Simulation summary

When KLiVF6 (F-43m) is calculated with PBEsol, the density of states within about 0.2 eV of the Fermi level is 0.785 states/eV per atom, the spin polarisation near the Fermi level is 100 % and the largest spin moment on one atom is 0.958 μB.

When AgCu$_2$AuSn$_2$ (I4mm, no. 107) ((100) biaxial strain, ε = -1%) is calculated with optB88-vdW, the density of states within about 0.2 eV of the Fermi level is 0.336 states/eV per atom.

We ran PBE on Fe3O4 (F-43m) and found that its density is 5.072 g/cm³, its mean distance to the nearest neighbour is 1.956 Å, its lattice constant a is 8.464 Å and its mean distance from the Fe site to its first shell of neighbours is 2.032 Å. Experiment gives it a = 8.394 Å (diffraction). Experiment gives Fe3O4 (magnetite, inverse spinel, Fd-3m) a density of 5.18 g/cm³.

We ran PBEsol on MnFe$_3$ (R$\bar{3}$m, no. 166) and found that its formation energy is 0.06 eV/atom.

We ran LDA on VN (P63/mmc) (-0.5% biaxial strain in the (0001) plane) and found that its calculated band gap is 0.00 eV. Experiment gives unstrained VN (NaCl type, Fm-3m) a band gap of 0 eV (a metal, no gap).

When VReIr6 (P-6m2) (+1.5% biaxial strain in the (10-10) plane, other dimensions held) is calculated with PBE, the mean distance to the nearest neighbour is 2.730 Å, the shortest distance from V to its first shell of neighbours is 2.729 Å and the longest distance from V to its first shell of neighbours is 2.788 Å.

When V$_2$GaN (P6$_3$/mmc, no. 194) (ε = +2% along [0001], all other strain components zero) is calculated with AM05, the density of states within about 0.2 eV of the Fermi level is 0.803 states/eV per atom.

When Au$_4$CuIn$_2$Sn (Pmm2, no. 25) is calculated with r²SCAN+D3(BJ) (remark: doubtful: it includes the strain energy of another functional's geometry), the formation energy is -0.08 eV/atom.

We ran PBEsol on WGe (P-6m2) and found that its density is 13.63 g/cm³, its mean distance to the nearest neighbour is 2.563 Å, its lattice constant a is 3.174 Å, its lattice constant c is 3.583 Å and its mean distance from the Ge site to its 6 nearest neighbours is 2.563 Å.

When P-AuBr is calculated with optB88-vdW, the shear modulus (Hill average) is 8.27 GPa, the Young's modulus (Hill average) is 21.88 GPa, the elastic constant C11 is 30.98 GPa, the elastic constant C12 is 20.96 GPa and the elastic constant C13 is 15.25 GPa.

We ran PBEsol on MgO (+4.5% (111) biaxial strain, out-of-plane dimension fixed) and found that its energy relative to the unstrained cell is 43.40 meV/atom and its mean in-plane stress, positive in tension is 15.40 GPa.

We ran AM05 on KLiTe$_2$ (P6$_3$/mmc, no. 194) (external pressure of 6 GPa) and found that its volume is 27.8 Å³/atom.

When Ga2PSb (Ima2) is calculated with PET-MAD-S 1.6 (machine-learned potential), the energy relative to the R3m order is -5.028 meV/atom.

When D022 TaAl3 (I4/mmm) (+1% uniaxial strain along [110]) is calculated with PBEsol, the lattice constant a is 3.846 Å, the lattice constant c is 8.487 Å, the density is 6.927 g/cm³, the mean distance to the nearest neighbour is 2.705 Å, the shortest distance from Al to its first shell of neighbours is 2.705 Å and the longest distance from Al to its first shell of neighbours is 2.864 Å. When unstrained TaAl3 (tI8, I4/mmm) is measured, a = 3.84 Å. When unstrained TaAl3 (I4/mmm) is measured, the density is 7.02 g/cm³ (298 K).

We ran r²SCAN on AuCuSn$_2$ (R3, no. 146) and found that its lattice constant a is 7.402 Å, its lattice constant c is 15.83 Å, its density is 9.906 g/cm³, its mean distance to the nearest neighbour is 2.651 Å, its shortest distance from Cu to its first shell of neighbours is 2.512 Å and its longest distance from Cu to its first shell of neighbours is 2.889 Å.

We ran LDA on CoB (Pnma, no. 62) ((001) biaxial strain, ε = -0.8%) and found that its lattice constant a is 4.997 Å, its lattice constant b is 3.008 Å, its lattice constant c is 3.883 Å, its density is 7.937 g/cm³, its mean distance to the nearest neighbour is 1.934 Å and its shortest distance from B to its first shell of neighbours is 1.826 Å. Experimentally, CoB (Pnma) has a = 5.243, b = 3.037, c = 3.948 Å (diffraction, on the paper's own axes). Experimentally, unstrained CoB (Pnma) has a density of 7.25 g/cm³ (291 K).

We ran PBE on TaCoCuAl (P4mm) and found that its density is 10.16 g/cm³, its mean distance to the nearest neighbour is 2.532 Å, its lattice constant a is 2.842 Å, its lattice constant c is 6.688 Å and its mean distance from the Ta site to its 13 nearest neighbours is 2.796 Å.

When HfNb2Mo3N6 (P-6m2) (P-6m2 order with 0% unlike pairs) is calculated with PBE, the density of states within about 0.4 eV of the Fermi level is 0.487 states/eV per atom.

When Y2ScInN4 (P2/m) is calculated with LDA, the formation energy is -1.65 eV/atom.

We ran r²SCAN on InGa$_3$Al$_2$N$_6$ (Cm, no. 8) ((001) biaxial strain, ε = +2%) and found that its electron effective mass is 0.20 m_e.

When W$_2$MoReS$_8$ (Pmm2, no. 25) ((010) biaxial strain, ε = +1.5%) is calculated with GFN1-xTB (tight binding) (remark: doubtful: it relaxed to a cell whose proportions differ from the given one's by over 8%), the density of states within about 0.4 eV of the Fermi level is 0.214 states/eV per atom, the energy relative to the unstrained cell is 4.415 meV/atom and the mean in-plane stress, positive in tension is 2.764 GPa.

When Ge$_2$As$_2$Te$_5$ (P$\bar{3}$m1, no. 164) ((0001) biaxial strain, ε = +2.4%) is calculated with HSEsol (remark: doubtful: the step to a band edge, which was taken from another method's bands, may not hold here), the calculated smallest direct gap is 0.609 eV.

When InAlN2 (P3m1) is calculated with PBEsol (remark: doubtful: it includes the strain energy of another functional's geometry), the formation energy is -0.62 eV/atom.

When In$_3$Al$_4$P$_3$As$_4$ (R3m, no. 160) (external pressure of 3 GPa) is calculated with PBEsol, the calculated smallest direct gap is 0.988 eV.